Computed values

Ca2Si3O8 (space group C2/m), on the lattice of Ca2Ge3O8 / r²SCAN / calculated band gap: 4.48 eV
AlTaO4 (space group F-43m) / HSE / calculated band gap: 6.45 eV
ZrTa3Ga2 (space group Fmm2) / WC / calculated band gap: 0.00 eV
Lu4PdPt3P4 (space group Fmm2) / r²SCAN / calculated band gap: 0.00 eV
Ga5AsSb4 (space group Imm2) / r²SCAN / calculated band gap: 0.29 eV; vs observed: GaAs0.2Sb0.8 (alloy, F-43m): band gap = 0.68 eV (polycrystal, 300 K, optical)
Na2Ga2STe3 (space group P3m1) / HSE06+D3(BJ) / calculated band gap: 0.00 eV
Mo2Ru4AgAl (space group R-3m) / r²SCAN+SOC / calculated band gap: 0.00 eV
InTe (space group R-3m), -2.4% equibiaxial strain in (0001) / PBE0 / calculated band gap: 1.71 eV; vs observed: unstrained InTe (I4/mcm): band gap = 0.22 eV (polycrystal, optical absorption)
rhombohedral BaTiO3 (space group R3m), +2.25% uniaxial strain parallel to [11-20] / HSE / calculated band gap: 3.81 eV; vs observed: unstrained BaTiO3 (P4mm): band gap = 3.05 eV (approximate value)
BaCa4Cd (space group P4/mmm) / HSE / calculated band gap: 0.00 eV
BaPtZn2Sn (space group I4mm) / HSEsol / calculated band gap: 0.00 eV
MgPt2In (space group I4/mmm), -3% equibiaxial strain in (001) / GGA-PBEsol / calculated band gap: 0.00 eV